Calculated properties

PdSn (space group No. 62) (-0.75% uniaxial deformation along [100]) was studied in DFT (PBEsol), where its density of electronic states g(E) within roughly 0.2 eV on either side of the Fermi level equals 0.240 states/eV per atom, its E_strained − E_unstrained equals 0.254 meV/atom and its uniaxial stress (tension positive) equals -0.568 GPa. C8H6Br4 (space group No. 2) was studied in rVV10 (remark: doubtful), where its harmonic average of the effective mass of holes over crystal directions equals 1.994 m₀. Within rigid-ion Morse (force field), O10Sr4Zr3 (space group No. 139) is found to have a compression modulus of 148 GPa. Within HSE06 hybrid DFT, GeMn2Rh3 (space group No. 194) (remark: not the ground state) is found to have an average volume per atom of 15 Å³ per atom. Within WC, Co2PuSi2 (space group No. 69) is found to have a density of electronic states g(E) within roughly 0.4 eV on either side of the Fermi level of 1.670 states/eV per atom and a maximum atom-resolved spin moment of 4.645 μB. FePS4 (space group No. 12) (same cell size and shape as FePSe4) was studied in r2SCAN+rVV10, where its magnetic moment per atom equals 0.2 Bohr magnetons per atom. AlCdCl5 (space group No. 71) was studied in HSE06 hybrid DFT, where its average volume per atom equals 25 Å³ per atom. Within r2SCAN meta-GGA, PdSi2V2 (space group No. 127) ((001)-plane biaxial strain: -2.25%, cell clamped out of plane) is found to have a density of electronic states g(E) within roughly 0.2 eV on either side of the Fermi level of 0.796 states/eV per atom and a direction-averaged in-plane stress σip (positive for tension) of -12.01 GPa. Within r2SCAN meta-GGA, Ba3Ni2O6 (space group No. 139) ((100)-plane biaxial strain: -2.4%, cell clamped out of plane) (remark: doubtful: two programs disagree under PBEsol) is found to have an E_strained − E_unstrained of 14.56 meV/atom. Within HSE06 hybrid DFT, AsGaO4 (space group No. 20) is found to have a computed bandgap energy of 5.4 eV. Within PET-OMat-S (machine-learned potential), γ′-AlCo3 is found to have an average volume per atom of 11 Å³ per atom. Within DFT (PBEsol), CoFe4Ta5 (space group No. 123) is found to have a magnetic moment per atom of 0.5 Bohr magnetons per atom. Experiment gives BaCrO4 (Pnma) at ambient pressure a band gap of 2.63 eV (powder, UV-visible diffuse reflectance). Within mTASK, BaCrO4 (space group No. 88) (at 5 gigapascals) is found to have a computed minimum direct band gap of 3.491 eV. AgAlPdZn (space group No. 131) was studied in BEEF-vdW (remark: doubtful: it includes the strain energy of another functional's geometry), where its ΔE vs. F-43m order equals 0.590 meV/atom. Experiment gives unstrained Fe3Ge (P63/mmc) a volume of 12.21 Å³/atom (diffraction). Within DFT (PBEsol), Fe3Ge (space group No. 225) ((110)-plane biaxial strain: +2%) is found to have an average volume per atom of 11 Å³ per atom. MoSnPtS6 (space group P3m1) was studied in DFT-LDA, where its computed bandgap energy equals 0.0 eV. Within HSE06 hybrid DFT, As2BIn3P2 (space group No. 35) is found to have an average volume per atom of 23 Å³ per atom. MgCd2SeTe2 (space group Immm) was studied in DFT (PBEsol), where its formation energy from the elements equals -0.5 eV/atom. Within HSE06 hybrid DFT, F6Mg2Sr (space group No. 12) is found to have a computed bandgap energy of 9.2 eV. Within PET-OMAD-S (machine-learned potential), CuRuZn2 (space group No. 166) is found to have a lowest zone-center optical phonon frequency (negative if imaginary) of 79.73 cm⁻¹. C3Si2W (space group No. 36) was studied in r2SCAN meta-GGA, where its crystallographic density Dx equals 6.973 g/cc, its average nearest-neighbor distance ⟨dNN⟩ equals 1.882 angstrom, its a-axis lattice constant equals 3.151 angstrom, its b-axis length equals 17.54 angstrom, its c-axis length equals 4.756 angstrom and its avg. NN distance at the W site (4 neighbors) equals 2.131 angstrom. Pb2S3 (space group No. 148) was studied in r2SCANh, where its computed minimum direct band gap equals 0.933 eV. HfVS4 (space group P-3m1) was studied in DFT-LDA, where its magnetic moment per atom equals 0.1 Bohr magnetons per atom. Within HSE06 hybrid DFT, AsBaMoO6 (space group No. 163) is found to have a maximum atom-resolved spin moment of 0.829 μB. Within TPSS, Cr7V (space group No. 123) (remark: doubtful: it includes the strain energy of another functional's geometry) is found to have a formation energy from the elements of 0.0 eV/atom. Within r2SCAN meta-GGA, K2IrBr5 (space group P4/mmm) is found to have an average volume per atom of 33 Å³ per atom. Within r2SCAN meta-GGA, Co2Rh3Pt2 (space group C2/m) is found to have a crystallographic density Dx of 14.24 g/cc, an average nearest-neighbor distance ⟨dNN⟩ of 2.614 angstrom, an a-axis lattice constant of 8.468 angstrom, a b-axis length of 3.807 angstrom, a c-axis length of 5.967 angstrom and a conventional unit cell angle β of 97.93 deg. Within MACE-MPA-0 (machine-learned potential), CoMg5Pd4 (space group No. 123) is found to have a c44 of 58.32 GPa, a Poisson's ratio (Voigt–Reuss–Hill average) of 0.317, a longitudinal sound velocity vl (polycrystalline) of 4.601 km s⁻¹, an aggregate shear-wave velocity VS of 2.384 km s⁻¹ and a θD^el of 317.4 K. Within SevenNet-0+D3(BJ) (machine-learned potential), La2S9ScY3 (space group No. 156) (remark: without LO-TO splitting) is found to have a highest-frequency Γ mode without LO–TO splitting of 288 cm⁻¹. F4Pt (space group No. 109) ([110] axis strained by +1.5%, remaining dimensions unchanged) was studied in PET-OMAD-S (machine-learned potential), where its E_strained − E_unstrained equals 0.499 meV/atom and its uniaxial stress (tension positive) equals 1.196 GPa. Experimentally, BaO3Ti (R3m) has a volume of 12.83 Å³/atom (diffraction). Within OFR2, BaO3Ti (space group No. 194) is found to have an average volume per atom of 14 Å³ per atom. AlNbRh2 (space group No. 225) was studied in MS1, where its average volume per atom equals 15 Å³ per atom.